rev-vdW-DF2 gives Na2PtBr4 (space group P4/mmm) a theoretical band gap of 0.9 eV.
GW (G0W0@r²SCAN) predicts that RbAsF₆ (space group R3̄) (start: r²SCAN) has a theoretical band gap of 11.3 eV.
DD-r²SCANH with spin-orbit coupling predicts that MoSeS (space group P63mc) has a theoretical band gap of 1.0 eV. As measured, MoSeS (Janus 1H monolayer, P3m1) has an optical gap of 1.75 eV (monolayer, 77 K, photoluminescence).
hybrid DFT (HSE06) predicts that K₃RhH₄F₁₀ (space group P1) has a theoretical band gap of 4.7 eV.
r²SCAN+rVV10 predicts that LiAlCl₄ (space group P2/c) has a theoretical band gap of 5.3 eV.
hybrid DFT (HSE06) gives CaFe2O4-type BaLa₂O₄ a theoretical band gap of 4.6 eV.
hybrid DFT (HSE06) predicts that RbTiF₅ (space group C2/m) has a theoretical band gap of 6.4 eV.
DFT (r2SCAN) predicts that double perovskite Sr₂CaUO₆ has a theoretical band gap of 2.5 eV.
hybrid DFT (HSE06) gives Cs2TlAsO3 (space group R3m) a theoretical band gap of 2.5 eV.
hybrid DFT (HSE06) gives Tl₃MoH₅TeO₉ (space group P1) a theoretical band gap of 4.0 eV.
HSE06+D3 gives ZnAlSbBr₂ (space group C222₁) a theoretical band gap of 1.9 eV.
rev-vdW-DF2 gives Se2S (space group P3m1) a theoretical band gap of 0.4 eV.
hybrid DFT (HSE06) gives BaH₂SiP₄O₁₄ (space group P1̄) a theoretical band gap of 7.9 eV.
DFT (r2SCAN) gives Tl₃NbO₄ (space group I4̄3m) a theoretical band gap of 2.7 eV.
hybrid DFT (HSE06) gives TlSbF6 (space group R-3m) a theoretical band gap of 5.4 eV.
r²SCAN+rVV10 gives baddeleyite (ZrO₂) a theoretical band gap of 4.2 eV. Experimentally, it has a band gap of 5.83 eV (monoclinic, direct).